At the HSE06 level, Ni₂Pd₄AgBi [P4/mmm] shows a calculated bandgap of 0.0 eV.
According to HSE06, the Ni₃AuSb₈(0001) surface [R-3] (7.3 Å thick) has a calculated bandgap of 0.0 eV.
At the AM05 level, the (110) surface of Sc5PdNi4 [P4/mmm] (6.7 Å film) shows a calculated bandgap of 0.0 eV.
According to vdW-DF, the (11-20) surface of MgO [P63mc] (4.9 Å film) has a calculated bandgap of 2.7 eV. When bulk MgO (Fm-3m) is measured, the band gap is 7.77 eV.
At the HSE06 level, Y₂P₂TeSe [P-1] shows a calculated bandgap of 0.0 eV.
According to r²SCAN+SOC, the Sc₃PtZn₃Si₂(10-10) surface [P-62m] (22.5 Å thick) has a calculated bandgap of 0.0 eV.
At the r²SCAN+SOC level, the ScPtIn₂(100) surface [I4/mmm] (9.0 Å thick) shows a calculated bandgap of 0.0 eV.
At the r2SCAN level, the (010) surface of YbTaO4 [P2/c] (10.7 Å film) (remark: 4f levels left out) shows a calculated bandgap of 4.6 eV.
According to PBEsol, YZnNiGe₂ [I-4m2] has a calculated bandgap of 0.0 eV.
At the HSE06 level, the YSc₈(110) surface [I4/mmm] (13.8 Å thick) shows a calculated bandgap of 0.0 eV.
According to HISS, the (10-10) face of TeO₃ (tellurium(VI) oxide) [R-3c] (5.7 Å thick) has a calculated bandgap of 3.3 eV. As measured, bulk TeO3 (VF3-type rhombohedral (phase I, beta-TeO3), R-3c) has a band gap of 3.25 eV (powder).
According to HSE06, the CaMg₂Cu₂(110) surface [Cmc2₁] (8.1 Å thick) has a calculated bandgap of 0.0 eV.